Formula, Symmetry, System, Method, Remark, Result, expt.
tetragonal MnO (manganese monoxide), #131, -, HSE06, -, calculated band gap 0.00 eV, MnO (Fm-3m): band gap 3.6 eV (298 K)
triclinic intermetallic Ba₃Sr₃Ca₈, #2, "neutral barium vacancy (next to 2 Ba, 6 Ca and 4 Sr), supercell of 28 atoms", PBEsol, -, density of states within about 0.4 eV of the Fermi level 1.405 states/eV per atom, -
orthorhombic ordered In₀.₆Ga₀.₄P₀.₂Sb₀.₈, #44, "tin substituting for antimony (site 1 of 4), 1 in every 12 substituted", vdW-DF2, doubtful: it includes the strain energy of another functional's geometry, substitution energy 0.52 eV, -
tetragonal intermetallic ZrPt₆Cu, #123, "neutral zirconium vacancy, 32-atom cell, μ_i = μ_i(pure element)", HSE06, doubtful: it includes the strain energy of another functional's geometry, defect formation energy 6.16 eV, -
orthorhombic barium copper manganese selenide (BaCuMnSe₃), #63, "(110) facet, slab thickness = 11.4 Å", PBEsol, -, surface energy 0.38 J/m², -
trigonal Mg₃Y₃PdCuAl, #143, -, PBEsol, -, density of states within about 0.4 eV of the Fermi level 0.739 states/eV per atom, -
orthorhombic cobalt nickel silicide (CoNi₃Si₈), #69, "neutral silicon antisite on the nickel site (site 1 of 2), supercell of 24 atoms", r2SCAN, -, mean outward shift of the defect site's first shell of neighbours 0.089 Å; largest shift of a host atom 0.094 Å, -
monoclinic strontium hafnium selenide (Sr₂HfSe₄), #11, -, HSE06, -, energy of formation -1.84 eV per atom, -
GaAl4P4As, Cm, "(010) surface, 3.9 Å film", PBEsol+D3, -, electron affinity 3.80 eV, -
tetragonal Rb₂CrCl₄ (dirubidium tetrachlorochromate), #139, "(100) facet, slab thickness = 12.4 Å", PBEsol, -, surface energy 0.20 J/m², -
monoclinic cobalt palladium nickel germanide (CoPd₂NiGe₈), #5, -, r2SCAN, -, density 7.919 g/cm³; mean distance to the nearest neighbour 2.510 Å; lattice constant a 5.884 Å; lattice constant b 11.18 Å; lattice constant c 5.810 Å; β of the conventional cell 90.12 °, -
tetragonal intermetallic MgAgSn, #139, -, r2SCAN, -, energy of formation -0.07 eV per atom, -
monoclinic tin germanide (Sn₅Ge₇), #8, -, r2SCAN, -, density of states within about 0.4 eV of the Fermi level 0.068 states/eV per atom, -
orthorhombic chromium nickel germanide (CrNiGe), #63, -, PBEsol, -, density of states within about 0.4 eV of the Fermi level 0.664 states/eV per atom; largest spin moment on one atom 2.276 μB, -
tetragonal intermetallic RhSn₂, #140, "(101) facet, slab thickness = 10.6 Å", r2SCAN, -, density of states within about 0.2 eV of the Fermi level 0.546 states/eV per atom, -
rhombohedral SrAsH, #160, -, optB86b-vdW, -, calculated widest gap near the Fermi level 0.649 eV; calculated gap between filled and empty levels 0.649 eV, -
tetragonal intermetallic Hf₅PtZn₄, #123, "aluminum substituting for zinc (next to 8 Hf, 1 Pt and 5 Zn), 1 in every 16 substituted", HSE06, -, density of states within about 0.4 eV of the Fermi level 0.433 states/eV per atom, -
orthorhombic MoP (molybdenum phosphide), #62, -, HSE06, -, elastic Debye temperature 582.1 K, "MoP (hexagonal WC-type, P-6m2): Debye temperature 573 K (single crystal, calorimetric, specific heat)"
triclinic Sb₂SeTe₂, #2, -, r²SCAN+D3(BJ), -, lattice constant a 4.198 Å; lattice constant b 11.10 Å; lattice constant c 11.29 Å, -
Ba2IrO3, Immm, "(010) surface, 6.0 Å film", HSE06, -, work function 3.01 eV, -
orthorhombic titanium zinc nitride (Ti₂ZnN), #63, "(001) facet, slab thickness = 4.1 Å", rVV10, -, density of states within about 0.2 eV of the Fermi level 0.808 states/eV per atom, -
HfSn2SiO8, I-4m2, "Al substituting for Si, 1 in 4", PET-OMat-S (machine-learned potential), -, substitution energy 1.48 eV, -
orthorhombic Zr₆C₂O, #58, -, SevenNet-l3i5 (machine-learned potential), -, bulk modulus 135 GPa, -
Cs2CaClI3, Immm, -, PBEsol, -, calculated smallest direct gap 4.128 eV, -